HISS gives WAlO4 (space group Cmmm) (-4.5% uniaxial strain along [001]) (remark: without LO-TO splitting) a highest Γ-point phonon frequency of 947 cm-1. GGA-PBEsol predicts that palladium diantimonide (space group Pnnm) (remark: without LO-TO splitting) has a highest Γ-point phonon frequency of 207 cm-1. GGA-PBEsol gives Sc3IrGa2Al3 (space group P-62m) (remark: without LO-TO splitting) a highest Γ-point phonon frequency of 382 cm-1. GGA-PBEsol gives TiMoP2 (space group P-3m1) (remark: without LO-TO splitting) a highest Γ-point phonon frequency of 422 cm-1. MACE-MPA-0 (machine-learned potential) predicts that CuNbRuW (space group P2/m) (remark: without LO-TO splitting) has a highest Γ-point phonon frequency of 227 cm-1. PET-OMAD-S (machine-learned potential) gives BeCu$_{2}$PbSe$_{4}$ (space group I$\bar{4}$2m) (remark: without LO-TO splitting) a highest Γ-point phonon frequency of 509 cm-1. r2SCAN meta-GGA gives As$_{2}$Mg$_{2}$Y (space group P$\bar{3}$m1) (remark: without LO-TO splitting) a highest Γ-point phonon frequency of 289 cm-1. r2SCAN meta-GGA predicts that Mg$_{4}$OTe$_{3}$ (space group P$\bar{4}$3m) (remark: without LO-TO splitting) has a highest Γ-point phonon frequency of 387 cm-1. In the lab, GaSe (P63/mmc) shows a highest zone-centre phonon of 306.4 cm⁻¹ (hexagonal layered (beta), single crystal, Raman scattering). PET-OMat-S+D3(BJ) (machine-learned potential) gives β-gallium selenide (remark: without LO-TO splitting) a highest Γ-point phonon frequency of 300 cm-1. GGA-PBEsol predicts that AgO$_{2}$Y (space group P6$_{3}$/mmc) (at 16 GPa) (remark: without LO-TO splitting) has a highest Γ-point phonon frequency of 745 cm-1. GGA-PBEsol gives HfInZnZr (space group I4/mmm) (remark: without LO-TO splitting) a highest Γ-point phonon frequency of 205 cm-1. SevenNet-l3i5 (machine-learned potential) gives AlInNiPd (space group F$\bar{4}$3m) (remark: without LO-TO splitting) a highest Γ-point phonon frequency of 205 cm-1. In the lab, unstrained PbS (Fm-3m) shows a highest zone-centre phonon of 65 cm⁻¹ (at 300 K). DFT-LDA gives galena (lead sulfide) (space group Fm$\bar{3}$m) (-2% biaxial strain parallel to (111)) (remark: without LO-TO splitting) a highest Γ-point phonon frequency of 96 cm-1. GGA-PBEsol predicts that GeRh$_{4}$SiTi$_{2}$ (space group Cmmm) (remark: without LO-TO splitting) has a highest Γ-point phonon frequency of 359 cm-1. In the lab, unstrained SnO2 (rutile, P42/mnm) shows a highest zone-centre phonon of 779.2 cm⁻¹ (powder, Raman). HSE06 hybrid DFT gives rutile tin dioxide (space group P4$_{2}$/mnm) (+0.75% biaxial strain parallel to (100)) (remark: without LO-TO splitting) a highest Γ-point phonon frequency of 770 cm-1. In experiments on SiC (3C (zinc blende), F-43m), the highest zone-centre phonon is 797.5 cm⁻¹ (292 K, FTIR reflectance). GGA-PBEsol predicts that silicon carbide (space group Imm2) (remark: without LO-TO splitting) has a highest Γ-point phonon frequency of 910 cm-1. DFT-LDA gives LaSiZn (space group P$\bar{6}$m2) (remark: without LO-TO splitting) a highest Γ-point phonon frequency of 333 cm-1. rVV10 predicts that ClH$_{6}$IO$_{2}$ (space group R3m) (-3% biaxial strain in (0001), no Poisson relaxation) (remark: without LO-TO splitting) has a highest Γ-point phonon frequency of 2908 cm-1. HSE06 hybrid DFT predicts that Cd$_{2}$HgS$_{4}$Zn (space group P3m1) (remark: without LO-TO splitting) has a highest Γ-point phonon frequency of 323 cm-1. PET-OMat-S (machine-learned potential) predicts that Mg$_{2}$N$_{2}$Zr (space group P$\bar{3}$m1) (uniaxially strained by -3% along [0001], zero transverse strain) (remark: without LO-TO splitting) has a highest Γ-point phonon frequency of 476 cm-1. SevenNet-0 (machine-learned potential) gives InPd$_{9}$Sb$_{2}$ (space group P$\bar{3}$m1) (+4.5% [0001]/[1$\bar{1}$00] shear strain) (remark: without LO-TO splitting) a highest Γ-point phonon frequency of 173 cm-1. r²SCAN+rVV10 gives Cu$_{3}$O$_{4}$Zn (space group Pmm2) (remark: without LO-TO splitting) a highest Γ-point phonon frequency of 554 cm-1. HSE06 hybrid DFT gives BIn$_{2}$N$_{5}$Sc$_{2}$ (space group R3m) (remark: without LO-TO splitting) a highest Γ-point phonon frequency of 750 cm-1. r²SCAN+D3(BJ) gives S$_{10}$Sn$_{3}$Zr$_{2}$ (space group P$\bar{3}$m1) (remark: without LO-TO splitting) a highest Γ-point phonon frequency of 362 cm-1.